| Compound | Symmetry | Case | experimental value | Functional | Result |
|---|---|---|---|---|---|
| RbGaH4 | F-43m | +1% biaxial strain in the (111) plane | - | r2SCAN | lattice constant a 7.581 Å; density 2.428 g/cm³; mean distance to the nearest neighbour 1.841 Å; shortest distance from Rb to its first shell of neighbours 3.140 Å; longest distance from Rb to its first shell of neighbours 3.166 Å; strain normal to the (111) plane -0.764 % |
| Cd₄MgSe₂Te₃ | R3m, No. 160 | - | - | HSE06 | lattice constant a 4.508 Å; lattice constant c 55.22 Å; density 5.202 g/cm³; mean distance to the nearest neighbour 2.732 Å; shortest distance from Se to its first shell of neighbours 2.659 Å; longest distance from Se to its first shell of neighbours 2.719 Å |
| ordered SrS₀.₅Se₀.₅ | P4/mmm, No. 123 | - | - | r2SCAN | lattice constant a 4.361 Å; lattice constant c 6.168 Å; density 4.052 g/cm³; mean distance to the nearest neighbour 3.084 Å |
| Ca4PAsI2 | P2/m | - | - | PBEsol | lattice constant a 7.424 Å; lattice constant b 4.286 Å; lattice constant c 7.740 Å; density 3.700 g/cm³; mean distance to the nearest neighbour 2.964 Å; β of the conventional cell 108.6 ° |
| SrCaO4 | C2 | +3% biaxial strain in the (001) plane | - | r2SCAN | lattice constant a 7.232 Å; lattice constant b 3.853 Å; lattice constant c 7.125 Å; density 3.685 g/cm³; mean distance to the nearest neighbour 1.827 Å; shortest distance from Sr to its first shell of neighbours 2.536 Å |
| MgZn2In2Se6 | P1 | - | - | HSE06 | lattice constant a 7.122 Å; lattice constant b 7.122 Å; lattice constant c 7.830 Å; density 4.836 g/cm³; mean distance to the nearest neighbour 2.501 Å; shortest distance from Zn to its first shell of neighbours 2.394 Å |
| NbPtRhRu | Pmmm, No. 47 | - | - | PBEsol | lattice constant a 3.796 Å; lattice constant b 3.862 Å; lattice constant c 3.959 Å; density 14.08 g/cm³; mean distance to the nearest neighbour 2.708 Å |
| O₈Se₃Te | Ama2, No. 40 | - | - | r2SCAN+D3(BJ) | lattice constant a 5.136 Å; lattice constant b 11.88 Å; lattice constant c 11.82 Å; density 4.533 g/cm³; mean distance to the nearest neighbour 1.718 Å; shortest distance from Se to its first shell of neighbours 1.635 Å |
| BaSrPdAl | R3m | - | - | r2SCAN | lattice constant a 4.436 Å; lattice constant c 26.00 Å; density 4.028 g/cm³; mean distance to the nearest neighbour 2.978 Å |
| CsPbCO3F | P-6m2 | - | a = 5.389, c = 5.107 Å | r2SCAN | lattice constant a 5.415 Å; lattice constant c 4.983 Å; density 5.500 g/cm³; mean distance to the nearest neighbour 1.891 Å |
| ordered Mo₀.₅W₀.₅S₂ | P6̄m2, No. 187 | - | - | r2SCAN+D3(BJ) | lattice constant a 3.168 Å; lattice constant c 12.38 Å; density 6.298 g/cm³; mean distance to the nearest neighbour 2.402 Å; mean distance from S to its 3 nearest neighbours 2.402 Å |
| ordered W₀.₅Mo₀.₅O₃ | R3m, No. 160 | - | - | HSE06 | lattice constant a 5.385 Å; lattice constant c 13.35 Å; density 5.582 g/cm³; mean distance to the nearest neighbour 1.756 Å; shortest distance from W to its first shell of neighbours 1.764 Å; longest distance from W to its first shell of neighbours 1.764 Å |
| Cu2ZnSiS2Se2 | Fmm2 | -1% biaxial strain in the (001) plane | - | HSE06 | lattice constant a 7.489 Å; lattice constant b 7.620 Å; lattice constant c 11.03 Å; density 4.672 g/cm³; mean distance to the nearest neighbour 2.251 Å; shortest distance from Zn to its first shell of neighbours 2.390 Å |
| LaSb₂Se₂Y₃ | Pm, No. 6 | -1% equibiaxial strain in (100) | - | r2SCAN | lattice constant a 7.478 Å; lattice constant b 4.267 Å; lattice constant c 7.391 Å; density 6.017 g/cm³; mean distance to the nearest neighbour 2.978 Å; shortest distance from Sb to its first shell of neighbours 3.021 Å |
| antifluorite lithium polonide | - | - | - | r2SCAN | lattice constant a 6.708 Å; density 4.904 g/cm³; mean distance to the nearest neighbour 2.905 Å; mean distance from Po to its 8 nearest neighbours 2.905 Å |
| GaLaSe₂ | P2₁/m, No. 11 | - | - | r2SCAN | lattice constant a 5.947 Å; lattice constant b 4.343 Å; lattice constant c 8.293 Å; density 6.059 g/cm³; mean distance to the nearest neighbour 2.737 Å; β of the conventional cell 110.3 ° |
| bismuth phosphate | Cmcm, No. 63 | - | BiPO4 (P21/m): density = 6.323 g/cm³ | HSE06 | lattice constant a 6.994 Å; lattice constant b 6.426 Å; lattice constant c 7.222 Å; density 6.220 g/cm³; mean distance to the nearest neighbour 1.670 Å |
| Hf₃InTi₂ | Cmmm, No. 65 | at 6 GPa | - | r2SCAN | lattice constant a 4.274 Å; lattice constant b 13.06 Å; lattice constant c 4.163 Å; density 10.66 g/cm³; mean distance to the nearest neighbour 2.952 Å; shortest distance from Ti to its first shell of neighbours 2.936 Å |
| MgSc3Ru2 | P4/mmm | - | - | PBEsol | lattice constant a 3.207 Å; lattice constant c 10.74 Å; density 5.429 g/cm³; mean distance to the nearest neighbour 2.788 Å |
| MgTe | Fm-3m | +3% biaxial strain in the (111) plane | unstrained MgTe (wurtzite, P63mc): density = 3.85 g/cm³ | r2SCAN | lattice constant a 6.031 Å; density 4.606 g/cm³; mean distance to the nearest neighbour 3.016 Å; shortest distance from Mg to its first shell of neighbours 3.016 Å; longest distance from Mg to its first shell of neighbours 3.016 Å; strain normal to the (111) plane -1.682 % |
| chalcopyrite MgSiP2 | I-42d | - | a = 5.721, c = 10.095 Å (diffraction), density = 2.29 g/cm³ (chalcopyrite, from lattice constants) | r2SCAN | lattice constant a 5.722 Å; lattice constant c 10.19 Å; density 2.276 g/cm³; mean distance to the nearest neighbour 2.326 Å; shortest distance from Si to its first shell of neighbours 2.253 Å; longest distance from Si to its first shell of neighbours 2.253 Å |
| Cu₂MgSe₃SnTe | Cm, No. 8 | - | - | r2SCAN | lattice constant a 8.369 Å; lattice constant b 8.343 Å; lattice constant c 7.148 Å; density 5.183 g/cm³; mean distance to the nearest neighbour 2.485 Å; β of the conventional cell 125.4 ° |
| HgPb₂S₃ | C2/m, No. 12 | - | - | HSE06 | lattice constant a 12.49 Å; lattice constant b 6.052 Å; lattice constant c 4.247 Å; density 7.569 g/cm³; mean distance to the nearest neighbour 2.578 Å; β of the conventional cell 103.6 ° |
| CaCd₂Cs₂S₄ | C2/m, No. 12 | uniaxial strain ∥ [100]: -2.4% | - | r2SCAN | lattice constant a 15.67 Å; lattice constant b 4.266 Å; lattice constant c 8.159 Å; density 4.207 g/cm³; mean distance to the nearest neighbour 2.785 Å; shortest distance from Cd to its first shell of neighbours 2.461 Å |
| Hf2MoPd | Fm-3m | - | - | r2SCAN | lattice constant a 6.575 Å; density 13.07 g/cm³; mean distance to the nearest neighbour 2.847 Å |
| GeLa₂Ru₂Si | P4mm, No. 99 | - | - | r2SCAN | lattice constant a 4.290 Å; lattice constant c 7.138 Å; density 7.341 g/cm³; mean distance to the nearest neighbour 2.662 Å |
| SrZrN2 | R-3m | +2.4% biaxial strain in the (0001) plane | unstrained SrZrN2 (R-3m): a = 3.373, c = 17.676 Å (powder X-ray diffraction) | HSE06 | lattice constant a 3.444 Å; lattice constant c 17.55 Å; density 5.717 g/cm³; mean distance to the nearest neighbour 2.391 Å; shortest distance from Sr to its first shell of neighbours 2.659 Å; longest distance from Sr to its first shell of neighbours 2.659 Å |
| O₄PtRu | Cmmm, No. 65 | -2.4% equibiaxial strain in (001) | - | r2SCAN | lattice constant a 6.230 Å; lattice constant b 6.238 Å; lattice constant c 3.188 Å; density 9.654 g/cm³; mean distance to the nearest neighbour 1.931 Å; shortest distance from Ru to its first shell of neighbours 1.910 Å |
| ordered Ge₀.₅Si₃.₅C | R3m, No. 160 | -2% equibiaxial strain in (0001) | - | PBEsol | lattice constant a 3.472 Å; lattice constant c 45.21 Å; density 3.095 g/cm³; mean distance to the nearest neighbour 2.108 Å; shortest distance from Si to its first shell of neighbours 1.892 Å; longest distance from Si to its first shell of neighbours 2.343 Å |
| GeNd₂Ru₂Si | P4mm, No. 99 | at 4 GPa | - | PBEsol | lattice constant a 4.177 Å; lattice constant c 6.582 Å; density 8.548 g/cm³; mean distance to the nearest neighbour 2.607 Å; mean distance from the Nd site to its 10 nearest neighbours 3.085 Å |
| monoclinic gallium(III) selenide | - | - | a = 6.661, b = 11.652, c = 6.649 Å (X-ray powder diffraction, on the paper's own axes) | HSE06 | lattice constant a 6.745 Å; lattice constant b 11.87 Å; lattice constant c 6.705 Å; density 4.913 g/cm³; mean distance to the nearest neighbour 2.388 Å; β of the conventional cell 108.6 ° |
| Ba₃MgO | Pm3̄m, No. 221 | - | - | r2SCAN | lattice constant a 5.594 Å; density 4.291 g/cm³; mean distance to the nearest neighbour 3.029 Å |